CdZn11 (space group Pmm2) by SevenNet-0 (machine-learned potential) → V/N 15.8 Å³/atom
MgHgSe2 (space group P3m1) by GGA-PBE → V/N 28.8 Å³/atom
rock-salt InN (space group Fm-3m), on the lattice of HfN by GGA-PBE → Hill shear modulus 132.9 GPa, VRH Young's modulus 341.4 GPa, elastic stiffness coefficient c$_{11}$ 442.4 GPa, elastic stiffness coefficient c$_{12}$ 175.6 GPa, elastic stiffness coefficient c$_{44}$ 132.5 GPa
SrPbAsI (space group Pmm2) by PBE+D3(BJ) → unit-cell edge length a 4.343 Å, length of lattice vector b 5.021 Å, unit-cell parameter c 8.311 Å, mass per unit volume 4.550 g/cm^3, mean nearest-neighbour distance 2.942 Å
Te-I by PET-MAD-S 1.6+D3(BJ) (machine-learned potential) → V/N 34.9 Å³/atom; vs measured: volume 33.99 Å³/atom (diffraction)
TiGeO4 (space group P-421m), on the lattice of HfGeO4 by PBE+U → CBM effective mass 2.45 m_0
GeSi3C3Sn (space group P3m1) by rVV10 → V/N 14.6 Å³/atom
ordered Ge$_{0.75}$Si$_{0.25}$O$_2$ (space group Cmmm), (001) in-plane biaxial strain of +3% by GGA-PBEsol (remark: without LO-TO splitting) → highest-frequency Γ mode without LO–TO splitting 794 cm⁻¹
ordered Ge$_{0.4}$Si$_{0.6}$ (space group Cm), under an applied pressure of 1 GPa by Tersoff (force field) → V/N 20.8 Å³/atom
Hf$_2$VSe$_6$, freestanding sheet, in-plane strain: +1.2%, biaxial by WC (remark: doubtful) → work function φ 5.48 eV
Ag$_2$SnF$_6$ (space group P-31m) by GGA-PBE → V/N 16.3 Å³/atom
NiZn$_4$ (space group I4/mmm) by GGA-PBEsol (remark: doubtful: the cell is unstable against strain in DFT) → elastic stiffness coefficient c$_{11}$ 54.92 GPa, elastic stiffness coefficient c$_{12}$ 87.12 GPa, elastic stiffness coefficient c$_{13}$ 74.12 GPa, elastic stiffness coefficient c$_{33}$ 133.9 GPa, elastic stiffness coefficient c$_{44}$ -37.16 GPa
Zr2TiSiO8 (space group Cmmm) by MACE-MPA-0 (machine-learned potential) → V/N 11.2 Å³/atom
rocksalt NaBr by GW (G0W0@PBE) → theoretical energy gap 6.58 eV; vs measured: band gap 7.4 eV
TiNbVN3 (space group P3m1), -0.8% biaxial strain in the (11-20) plane by GGA-PBE → lattice strain perpendicular to the (11-20) planes 0.444 %
ε-FeSi, (111) in-plane biaxial strain of +1% by GGA-PBE → V/N 11.2 Å³/atom